DFT results

Calculations on rhombohedral CrCl3 with r2SCAN+U+rVV10 yield a theoretical least direct gap of 2.69 eV. Measurements on CrCl3 (R-3) find an optical gap of 1.76 eV (single crystal, low-temperature absorbance).
Calculations on Zr4SnSiC2 (P-6m2) with DFT (r2SCAN) yield a reflectance (450 nm) of 49 %, a reflectance (550 nm) of 48 %, a reflectance (633 nm) of 49 % and a reflectance (650 nm) of 50 %.
Calculations on AuGaAl (F-43m) with DFT (r2SCAN) yield an electrons per atom (filled shells, Au 5d) of 9.5, a band centre from the Fermi level (filled shells, Au 5d) of -6.13 eV, an electrons per atom (filled shells, Ga 4s) of 1.2, a band centre from the Fermi level (filled shells, Ga 4s) of -6.75 eV, an electrons per atom (filled shells, Ga 4p) of 2.3 and a band centre from the Fermi level (filled shells, Ga 4p) of -3.78 eV.
Calculations on Mg5Pt4In (P4/mmm) with DFT (r2SCAN) yield an interband ε2 (0.5 eV) of 84, an interband ε2 (0.75 eV) of 62, an interband ε2 (1 eV) of 41, an interband ε2 (1.25 eV) of 31, an interband ε2 (1.5 eV) of 25 and an interband ε2 (2 eV) of 17.